[DFT-PBEsol] Ti3Ta3Al2C4 in No. 156, V_Al[0] defect (next to 6 Al and 6 Ti), 48-atom cell: density of states within about 0.4 eV of the Fermi level = 0.425 states/eV per atom
[PBE+D3] ordered HgSe0.5Te0.5(11-20) slab in No. 160, 9.0 Å film: ionization energy = 5.01 eV
[DFT-PBEsol] CsPbBrCl2 in P4/mmm: mean electron effective mass = 0.20 m_e
[DFT (LDA)] cuprite-type Ag2O(1 1 1) slab, 5.4 Å film: surface energy = 0.76 J/m2
[MACE-MPA-0 (machine-learned potential)] In3GaN2As2 in Cmm2: shear modulus (Hill average) = 23.15 GPa, Young's modulus (Hill average) = 63.13 GPa
[WC] GeSi5 in P3m1, (11-20) surface, 7.8 Å film, hydrogen-capped: calculated smallest direct gap = 1.157 eV
[RPBE] Al4P3N, 2D form: electron affinity = 3.91 eV
[PBE+D3(BJ)] ThCr2Si2-type BaZn2As2(1 0 1) slab, 11.7 Å film: electron affinity = 4.00 eV
[DFT-PBEsol] ordered MgS0.8Te0.2 in No. 166, V_Mg[0] defect (site 2 of 3), 30-atom cell: mean outward shift of the defect site's first shell of neighbours = 0.084 Å, largest shift of a host atom = 0.399 Å
[SevenNet-l3i5+D3(BJ) (machine-learned potential)] SiC in No. 119, V_C[0] defect, under +1% of biaxial strain in the (001) plane, 32-atom cell, Si-rich: formation energy = 2.15 eV
[PBE+D3] KC in Immm, (100) surface, 11.7 Å film: electron affinity = 0.85 eV
[RPBE] ordered Mg0.2Zn0.8Te(11-20) slab in No. 160, 4.4 Å film: electron affinity = 2.61 eV
[r2SCAN+rVV10] PbSnSTe in No. 160, V_Te[0] defect, 28-atom cell, from the pure elements: formation energy = 2.14 eV
[PBEsol+D3] MgSn3O4 in Amm2, sheet, 1 layer (remark: doubtful): ionization energy = 5.14 eV
[DFT (LDA)] BaPbS2 in P21/c: volume = 28.8 Å³/atom
[DFT-r2SCAN] Al3NO3 in No. 166, C_N defect, 1 in 4 (remark: doubtful: it includes the strain energy of another functional's geometry): substitution energy = 5.23 eV
[DFT-PBEsol] LaRhSi3 in I4mm, (100) surface, 8.5 Å film: density of states within about 0.2 eV of the Fermi level = 0.453 states/eV per atom
[DFT-PBEsol] wurtzite CdTe(10-10) slab, 4.0 Å film: calculated smallest direct gap = 1.766 eV; vs lab value: CdTe (P63mc): band gap 1.47 eV (film, UV-Vis absorption)
[DFT-PBE] open-framework Si (Si24), V_Si[0] defect (site 2 of 3), 36-atom cell, from the pure elements (remark: doubtful): formation energy = 3.84 eV
[rev-vdW-DF2] HfPtSi2 in No. 31: density of states within about 0.4 eV of the Fermi level = 0.341 states/eV per atom
[DFT-PBEsol] ordered Hf0.5Zr0.5O2(0 1 0) slab in No. 59, 3.6 Å film: ionization energy = 6.14 eV
[DFT (LDA)] ordered Hg0.5Zn0.5Te in No. 160 (remark: doubtful: it includes the strain energy of another functional's geometry): formation energy = -0.22 eV/atom
[PET-OMat-S (machine-learned potential)] ferroelectric orthorhombic ZrO2(1 0 0) slab, 10.5 Å film: surface energy = 1.11 J/m2; vs lab value: ZrO2 (phase not stated): mean surface energy 0.6 J/m²
[DFT-PBE] BaMg2N2 in No. 10: volume = 18.5 Å³/atom
[DFT-PBEsol] CdHgZn2S4 in P3m1: mean electron effective mass = 0.11 m_e
[DFT-PBE] OsPtO4 in Cmmm, (010) surface, 12.9 Å film: mean distance to the nearest neighbour = 1.981 Å, distance between the film's outermost nuclei = 12.23 Å, shortest distance between two atoms = 1.939 Å
[DFT-PBE] TiSi, slab cut parallel to the (100) plane, about 10 Å thick, with Cu for the outermost Si: density of states within about 0.2 eV of the Fermi level = 0.787 states/eV per atom, spin polarisation near the Fermi level = 23.27 %, largest spin moment on one atom = 0.515 μB
[r2SCAN+D3(BJ)] GaAl3P4 in Cc: calculated band gap = 1.93 eV
[revPBE] Cd3ZnSe2Te2 in P3m1, Ga substituting for Zn, 1 in 4 (remark: doubtful: the moment doesn't fit the electron count, so bands are partly filled on this k-mesh): calculated gap between filled and empty levels = 0.000 eV
[HSE06@PBE] ZrGeTe4(1 1 0) slab in No. 36, 11.5 Å film: ionization energy = 5.01 eV
[DFT-PBEsol] tetragonal HfO2(1 0 0) slab, 5.3 Å film: distance between the film's outermost nuclei = 3.663 Å
[PBE+D3(BJ)] Ga3AlIn2N6(10-10) slab in No. 157, 9.9 Å film: electron affinity = 4.16 eV